Calculated properties

Calculations on Co5Rh [Pmm2] (on the lattice of Ru5Rh) with PBE yield a density of states within about 0.4 eV of the Fermi energy of 1.298 states/eV per atom, a spin polarization around the Fermi energy of -61.95 % and a maximum atom-resolved spin moment of 1.957 Bohr magnetons.
Calculations on SnSi7C8 [R3m] with PBE yield a ΔHf of -0.06 eV atom⁻¹.
Calculations on SnSi2O6 [C2] (-2.4% biaxial strain in the (100) plane) with SevenNet-l3i5 (machine-learned potential) yield a strain-induced change in total energy of 3.167 meV atom⁻¹ and a mean in-plane stress (negative in compression) of -1.461 GPa.
With EAM (force field), we obtain for FePd [Pm-3m] (remark: not the ground state) a volume per atom of 13.1 Å³/atom.
With PBE, we obtain for InSc3O6 [Pm] (at 2 GPa) (remark: doubtful) an orientationally averaged effective hole mass (harmonic average) of 1.298 m₀.
Calculations on CuSO4 [F-43m] with LDA yield a volume per atom of 19.5 Å³/atom. When CuSO4 (Pnma) is measured, the volume is 11.36 Å³/atom (diffraction).
Calculations on WMn3Zn4 [P4/mmm] with PBE yield a theoretical band gap of 0.00 eV.
Calculations on ordered W0.6Mo0.4Si2 [Fmmm] (+3.6% shear strain between [100] and [001]) with optB88-vdW yield a density of states within about 0.4 eV of the Fermi energy of 0.125 states/eV per atom.
Calculations on K2TaSbO6 [P4/mmm] with HSE03 yield a theoretical minimum direct band gap of 2.344 eV.
With LDA, we obtain for Ba4Sn3PbO12 [Im-3m] a density of states within about 0.4 eV of the Fermi energy of 0.063 states/eV per atom.
With LDA, we obtain for ZrPCl [P3m1] a static dielectric constant of 21.3.
With LDA, we obtain for ordered W0.75Mo0.25SeTe [Cm] an orientationally averaged effective hole mass (harmonic average) of 1.323 m₀.
Calculations on cubic perovskite PbSnO3 with LAK (remark: without LO-TO splitting) yield a highest Γ-point phonon frequency of 662 cm⁻¹.
With PBEsol, we obtain for Ti12Pb2TlSn [P-6m2] a density of states within about 0.4 eV of the Fermi energy of 1.238 states/eV per atom.
Calculations on LiZn3SbO6 [R-3c] with PBEsol yield a conduction-band effective mass of 0.24 m₀.
Calculations on Pt5Ni3Ge2Si6 [Pm] with PET-OMat-S (machine-learned potential) yield an incompressibility of 159 GPa.
Calculations on Pt3NiGe2Si2 [Pm] with PBE yield a volume per atom of 15.4 Å³/atom.
With optB88-vdW, we obtain for ordered Hf0.25Zr0.5Ti0.25N [Cccm] (remark: doubtful: it includes the strain energy of another functional's geometry) a ΔHf of -1.94 eV atom⁻¹.
With PBEsol, we obtain for GeSi2N4 [Pm] (at 4.5 GPa) an orientationally averaged effective hole mass (harmonic average) of 1.145 m₀.
With SevenNet-l3i5 (machine-learned potential), we obtain for TiLi2Al [Fm-3m] a longitudinal sound speed in the polycrystalline material of 5.099 km/s, a transverse wave speed cT in a polycrystalline solid of 2.924 km/s and a Debye temperature from elastic constants of 391.6 K.
With SevenNet-l3i5+D3(BJ) (machine-learned potential), we obtain for SiCO4 [Cmmm] (remark: doubtful: it relaxed to a cell whose proportions differ from the given one's by over 8%) a lowest zone-centre optic mode frequency (negative when imaginary) of -176.2 cm⁻¹.
Calculations on a nanosheet of Ga2Se2Te (on the lattice of Sb2Se2Te) with LDA (VWN) yield a theoretical band gap of 0.00 eV.
Calculations on HfWN [Cmmm] with PBE yield a ΔHf of -0.65 eV atom⁻¹.
Calculations on YAlO3 [C2/m] with MACE-MPA-0 (machine-learned potential) yield a lowest zone-centre optic mode frequency (negative when imaginary) of -130.8 cm⁻¹.
Calculations on TlInSeTe [Ima2] (+1% biaxial strain in the (010) plane) with PBEsol yield a volume per atom of 29.5 Å³/atom.
With PBE, we obtain for Sc2Ge2Te5 [P-3m1] a theoretical minimum direct band gap of 0.772 eV.
With PBE, we obtain for ilmenite-type MgSnO3 [R-3] (remark: doubtful) an orientationally averaged effective hole mass (harmonic average) of 1.903 m₀.
Calculations on Mn2Ti2O7 [C2/m] with r²SCAN yield a maximum atom-resolved spin moment of 3.710 Bohr magnetons.
With PBEsol, we obtain for Ba2HfNbO6 [P4/mmm] a volume per atom of 13.9 Å³/atom.
Calculations on TiSi2O6 [C222] (at 6 GPa) with PBEsol (remark: without LO-TO splitting) yield a highest Γ-point phonon frequency of 1212 cm⁻¹.
With PBE, we obtain for YGa2N3 [Cm] (at 2.5 GPa) a volume per atom of 13.8 Å³/atom.
With PET-OMat-S (machine-learned potential), we obtain for InGaAlAs3 [P3m1] a Hill-averaged shear modulus GH of 32.21 GPa, a polycrystalline Young's modulus (Hill) of 81.27 GPa, a stiffness matrix element C11 of 104.6 GPa, a stiffness matrix element C12 of 34.46 GPa, a stiffness matrix element C13 of 29.68 GPa and a stiffness matrix element C33 of 114.4 GPa.